| Crystal | Space group | System | Theory | Remark | Volume [Å³ per atom] | observed |
|---|---|---|---|---|---|---|
| ordered Hf0.5Ti0.5Au | P4mm, tetragonal | -2.25% biaxial strain in the (001) plane | PET-MAD-S 1.6 (machine-learned potential) | - | 17.8 | - |
| AuAgCl4 | C2/c, monoclinic | +1% biaxial strain in the (001) plane | rVV10 | - | 24.6 | unstrained AuAgCl4 (C2/c): volume = 24.88 Å³/atom (diffraction) |
| B4P2AsSb | P3m1 | - | PET-OMat-S (machine-learned potential) | - | 13.9 | - |
| NiCoLaP2 | I-4m2, tetragonal | - | HSE12 | doubtful: it relaxed to a cell whose proportions differ from the given one's by over 8% | 16.0 | - |
| Al4Mo | I4/m, tetragonal | - | optB88-vdW | - | 15.4 | - |
| InCoSc2 | P4/mmm, tetragonal | -0.5% biaxial strain in the (100) plane | HISS | - | 19.5 | - |
| Ga2Al2P3Bi | P3m1, trigonal | - | GFN1-xTB (tight binding) | - | 25.1 | - |
| NbIrCo4 | F-43m | - | PET-OMat-S (machine-learned potential) | - | 12.4 | - |
| TiCr5 | C2/m | -1.6% biaxial strain in the (010) plane | WC | - | 11.7 | - |
| HfAu4 | I4/m | +1% uniaxial strain along [001] | r2SCAN+SOC | - | 17.7 | - |
| NiCo3Rh2Ti2 | Fmmm, orthorhombic | +2.4% uniaxial strain along [001] | HISS | - | 12.0 | - |
| HSbS2 | C2/m, monoclinic | +2.4% biaxial strain in the (010) plane | DFT-LDA | - | 20.0 | - |